DFT results

Measurements on KMnF3 (Pm-3m) find a shear modulus of 32.5 GPa (VRH average of elastic constants of Aleksandrov et al.), a Poisson's ratio of 0.294 (cubic perovskite, 298 K, Hill average of single-crystal elastic constants, ultrasonic pulse), a C11 of 115.3 GPa (perovskite, 293 K, sound velocity) and a C12 of 40.5 GPa (cubic, single crystal, Brillouin scattering). Calculations on cubic perovskite potassium manganese fluoride (space group Pm-3m) with PBE+D3 yield a modulus of elasticity in shear (isotropic) of 27.0 GPa, a Young's modulus of a randomly oriented polycrystal of 70.7 GPa, a ν (polycrystalline) of 0.309, an elastic stiffness coefficient c11 of 107 GPa, an elastic stiffness coefficient c12 of 39.4 GPa and an elastic stiffness coefficient c13 of 39.4 GPa.
As measured, BeI2 (phase not stated) has a formation enthalpy of -192.5 kJ/mol (298.15 K). Calculations on BeI2 (space group I41/acd) with r2SCAN yield a formation enthalpy of -0.67 eV/atom.
In the lab, ZnS (F-43m) shows a zone-centre TO phonon of 273 cm⁻¹ (zincblende, k = 0). With revTPSS, we obtain for cubic zinc sulfide a TO phonon frequency at Γ of 265 1/cm.
Calculations on haydeeite (Cu3Mg(OH)6Cl2) with r2SCAN0 yield a magnetization M of 0.17 Bohr magnetons per atom.
With HSE06 with spin-orbit coupling, we obtain for orthorhombic K2CuNbS4 (space group Fddd) (on the r2SCAN+rVV10 structure) a computed smallest valence-to-conduction band separation at the same k-point of 3.20 eV.
With HSE06, we obtain for hexagonal Zr5Ge3 (space group P6_3/mcm) a V/N of 19.7 A^3/atom.
When CaMoO4 (I41/a) is measured, the band gap is 4.76 eV (single crystal, optical absorption edge). Calculations on scheelite-type CaMoO4 (space group I41/a) with r2SCAN+D3 yield a computed smallest valence-to-conduction band separation at the same k-point of 3.79 eV.
Experimentally, Ca2MgSi2O7 (P-421m) has a C33 of 151 GPa (295 K, piezoelectric resonance), a C44 of 30 GPa (295 K, piezoelectric resonance) and a C66 of 54 GPa (295 K, piezoelectric resonance). Calculations on akermanite dicalcium magnesium disilicate with HSE06 yield an elastic stiffness coefficient c33 of 158 GPa, an elastic stiffness coefficient c44 of 23.3 GPa and an elastic stiffness coefficient c66 of 63.8 GPa.